Calculated properties

We ran GGA-PBE on TiTaSe2Te2 (P-6m2) and found that its DOS within ~0.2 eV of EF is 0.748 states/eV per atom.
When a freestanding sheet of WReSe4 (ε_biax = +3.6% in plane) is calculated with DFT-LDA, the WF is 5.16 eV.
In experiments on unstrained NiCr2O4 (spinel, Fd-3m), the saturation moment per atom is 0.0471 μB. When NiCr2O4 (Fd-3m) (-2.25% uniaxial strain along [001]) is calculated with BLYP, the total magnetic moment per atom is 0.57 Bohr magnetons per atom.
When monoclinic LiAsI4 (No. 12) is calculated with GW (G0W0 from LDA), the calculated smallest valence-to-conduction band gap at the same k-point is 2.605 eV.
When cubic Mo4AlS8 (No. 216) is calculated with DFT-LDA (remark: doubtful: the average over energy may be far from the value at the Fermi level itself, and can even change the other way), the DOS within ~0.4 eV of EF is 0.371 states/eV per atom.
We ran PET-OMat-S (machine-learned potential) on monoclinic Ta3Ru3P2 (No. 6) (remark: doubtful: it relaxed to a cell whose proportions differ from the given one's by over 8%) and found that its frequency of the lowest Γ-point optical mode (negative values denote imaginary frequencies) is 92.28 cm^-1.
When tetragonal Ti2CoCu (No. 123) (+1% equibiaxial strain in (100), other strain components zero) is calculated with GGA-PBEsol, the average distance from each atom to its closest neighbor is 2.581 Å, the shortest Cu–X distance (X in the first shell) is 2.654 Å and the maximum first-shell Cu–neighbour separation r_max is 3.143 Å.
When Mg2Ge (Fm-3m) is measured, the bulk modulus is 54.6 GPa (single crystal, from measured single-crystal elastic constants). We ran r²SCAN on cubic dimagnesium germanide and found that its bulk modulus is 56 GPa.
We ran revPBE on cubic PtCu3 (No. 221) (at 7.5 GPa) and found that its volume per atom is 12.7 Å^3/atom.
When WCo3 (Pm-3m) is calculated with optB88-vdW, the ΘD (elastic) is 499.7 K.
We ran rigid-ion Morse (force field) on orthorhombic ordered Sn0.5Ge0.5O2 (No. 65) (+1% [100] uniaxial strain) and found that its frequency of the lowest Γ-point optical mode (negative values denote imaginary frequencies) is 172.7 cm^-1.
When orthorhombic Pb3ZrTi2O9 (No. 25) (+2% (001) biaxial strain) is calculated with GGA-PBEsol, the calculated smallest valence-to-conduction band gap at the same k-point is 2.305 eV.